DFT results

GaHfP$_2$F (P$\bar{6}$m2) / r²SCAN+rVV10 (remark: doubtful: the gap is so narrow that the bands may be crossed or inverted) / theoretical smallest direct gap: 0.046 eV
MoSb (P6$_3$/mmc) / r2SCAN / volume: 21 Å³ per atom
theta-dinickel silicide, at 15 GPa / LDA / density of states within about 0.2 eV of the Fermi level: 0.514 states/eV per atom
LuScN$_2$ (C2/m) / PBE (remark: doubtful: the gap is so narrow that the bands may be crossed or inverted) / theoretical band gap: 0.1 eV
Ba$_2$ScTaO$_6$ (P4/mmm), -3.6% biaxial strain in the (001) plane / PET-OMat-S (machine-learned potential) / energy relative to the unstrained cell: 42.06 meV/atom / mean in-plane stress, positive in tension: -13.94 GPa
Ni2Al5 (R-3m), +0.8% biaxial strain in the (0001) plane / LDA / lattice constant a: 2.813 Å / lattice constant c: 42.16 Å / density: 4.350 g/cm³ / mean distance to the nearest neighbour: 2.474 Å / shortest distance from Ni to its first shell of neighbours: 2.415 Å / longest distance from Ni to its first shell of neighbours: 2.433 Å
HfZrFe$_2$Si$_2$ (P$\bar{6}$2m) / PBE / net magnetic moment: 0.2 μB per atom
FeCoB (Ima2) / PBEsol / volume: 9 Å³ per atom
AlGaP$_2$S$_6$, 2D slab / PBEsol / electron affinity: 3.7 eV
GeSi3O8 (C2), -1% biaxial strain in the (001) plane / PBEsol / mean electron effective mass: 0.59 electron masses
ScAlN2 (R-3m) / PBEsol / theoretical smallest direct gap: 2.482 eV
cubic K3Bi (Fm-3m) / PBEsol / volume: 39 Å³ per atom [measured: K3Bi (P63/mmc): volume 45.17 Å³/atom (diffraction)]
CuBaH$_3$ (Pm$\bar{3}$m) / PBEsol (remark: doubtful) / density of states within about 0.2 eV of the Fermi level: 0.061 states/eV per atom
Zr$_5$AlSb$_3$ (P6$_3$/mcm) / PBE / volume: 21 Å³ per atom
BiCoO$_2$S (P4mm) / PBE (remark: doubtful) / formation energy: -0.7 eV per atom
TaCo$_3$ (Pm$\bar{3}$m), on the lattice of TaRu3 / PBE / elastic Debye temperature: 305.8 K
IrMn$_3$F$_{12}$ (Im$\bar{3}$m) / r2SCAN / net magnetic moment: 0.8 μB per atom
Mg$_{10}$TlIn (C2), -1.2% biaxial strain in the (001) plane / PBEsol / density of states within about 0.4 eV of the Fermi level: 0.385 states/eV per atom / energy relative to the unstrained cell: 1.578 meV/atom / mean in-plane stress, positive in tension: -0.900 GPa
delta′-dititanium nitride, -0.5% biaxial strain in the (100) plane / PET-OMat-S (machine-learned potential) / energy relative to the unstrained cell: 0.669 meV/atom / mean in-plane stress, positive in tension: -1.760 GPa
KYHf2O6 (Amm2), at 15 GPa / PBEsol / volume: 12 Å³ per atom
SbTe$_4$ (P4/mcc), +2.4% biaxial strain in the (001) plane, other dimensions held / PET-OMat-S (machine-learned potential) / energy relative to the unstrained cell: 7.369 meV/atom / mean in-plane stress, positive in tension: 1.158 GPa
Ga2AlSb3 (Imm2), -1% uniaxial strain along [100] / PBEsol / lattice constant a: 4.299 Å / lattice constant b: 13.01 Å / lattice constant c: 6.150 Å / density: 5.133 g/cm³ / mean distance to the nearest neighbour: 2.646 Å / shortest distance from Al to its first shell of neighbours: 2.657 Å
RuNb3O8 (Immm) / MACE-MPA-0 (machine-learned potential) / volume: 12 Å³ per atom
Pb3Ge5S3Se5, sheet, on the lattice of Sn3Ge5S3Se5 / PBE (remark: doubtful) / ionization potential: 4.9 eV